Calculated properties

compound & space group & system & functional & remark & theoretical band gap [eV] & experimental value \\
\hline
rhombohedral SnSi$_3$Ge$_4$ & R3m & -3.6% isotropic strain within the (10$\bar{1}$0) plane & GFN1-xTB (tight binding) & - & 0.0 & - \\
alpha-SnSe & Pnma & - & DFT (LDA) & - & 0.4 & band gap 0.88 eV (polycrystal, 95% dense, UV-Vis-NIR reflectance) \\
NaLaZr2O6 & Cm & - & PBE0@PBE & - & 6.1 & - \\
GeTiO3 & Amm2 & - & r²SCANh & - & 3.0 & - \\
monoclinic CsFeTe$_2$ & C2/c & - & DFT-HSE06 & - & 1.5 & - \\
4H-SiC & P6$_3$mc & -1.5% isotropic strain within the (0001) plane & HSE06@PBE & - & 3.0 & unstrained SiC (4H, P63mc): band gap 3.3 eV \\
AlB2-type HoB$_2$ & - & +2% biaxial strain in (0001), no Poisson relaxation & DFT-r2SCAN & - & 0.0 & - \\
Zn$_3$CdBr$_8$ & - & free-standing 2D crystal, lattice parameters set to Zn$_3$CoBr$_8$ values & DFT-PBEsol & - & 3.4 & - \\
wurtzite InAs & P63mc & - & B3PW91 & doubtful: the run may have ended in a false, metastable or unconverged electronic or spin state & 0.0 & InAs (wurtzite, P63mc): band gap 0.48 eV (nanostructure, 10 K, polarized photocurrent spectroscopy) \\
trigonal Ru$_5$Co & P$\bar{3}$m1 & +3% isotropic strain within the (0001) plane & DFT-r2SCAN & - & 0.0 & - \\
Ge2N2O & Cmc21 & - & DFT-PBE & - & 2.9 & - \\
diamond-cubic Ge & - & - & r²SCAN+rVV10 & - & 0.4 & - \\
rhombohedral ScBi$_2$FeO$_6$ & R3 & +2% biaxial strain in (0001), no Poisson relaxation & DFT-HSE06 & - & 3.3 & - \\
rhombohedral CdCl$_2$ & R$\bar{3}$m & - & r²SCAN+D3(BJ) & - & 4.1 & band gap 6.4 eV (single crystal, near-normal-incidence reflectance) \\
zinc-blende GaAs & - & - & PBE0@PBE & - & 1.8 & band gap 1.43 eV (bulk) \\
hexagonal K$_5$AgSe$_3$ & P$\bar{6}$2m & +0.75% isotropic strain within the (0001) plane & PBE+D3(BJ) & - & 1.1 & - \\
rhombohedral InBN$_2$ & R3m & - & GW (G0W0@PBE) & - & 1.5 & - \\
monoclinic SnSi$_2$C$_3$ & Cm & - & HSE06@PBE & - & 1.8 & - \\
monoclinic WMoS$_4$ & P2/m & - & GFN1-xTB (tight binding) & - & 0.0 & WMoS4 (alloy, P63/mmc): band gap 1.4 eV (photoluminescence at ambient conditions) \\
orthorhombic GeSiO$_4$ & Cmmm & -1% isotropic strain within the (100) plane & GW (G0W0@PBE) & - & 5.9 & - \\
trigonal BaAuInAs$_2$ & P3m1 & uniaxial strain ε = +1.5% along [0001] & optB88-vdW & - & 0.0 & - \\
rhombohedral Li$_2$BiNbO$_6$ & R3 & - & GW (G0W0@PBEsol) & - & 2.4 & - \\
CaCl$_2$ & - & free-standing 2D crystal, biaxial strain ε$_∥$ = +2.4% & DFT-PBEsol & - & 5.7 & - \\
monoclinic Ag$_2$PbO$_2$ & C2/c & +3% biaxial strain in (001), no Poisson relaxation & vdW-DF-cx & doubtful: the k-points may have missed a band edge, or a crossing of bands & 1.2 & - \\
hexagonal RbMgF$_3$ & - & +1.2% isotropic strain within the (0001) plane & DFT-PBE & - & 6.9 & - \\
ferroelectric LiNbO3 & R3c & started as R3c & HSE06@PBE & - & 5.5 & band gap 3.95 eV (optical absorption) \\
rhombohedral SrAl$_2$B$_2$O$_7$ & R32 & - & DFT (LDA) & - & 4.5 & - \\
orthorhombic Li$_2$TaNbO$_6$ & Pmm2 & - & DFT (LDA) & - & 1.8 & - \\
TiTaGe2 & Pmm2 & +3.6% biaxial strain in the (001) plane & DFT-PBEsol & - & 0.0 & - \\
Al3BN4 & Pm & at 8 GPa & HSE06@PBE & - & 5.8 & - \\
monoclinic Na$_2$H$_2$OSe & Pm & - & HSEsol & - & 3.4 & - \\
tetragonal KAgF$_3$ & I4/mcm & - & DFT-r2SCAN & - & 0.0 & - \\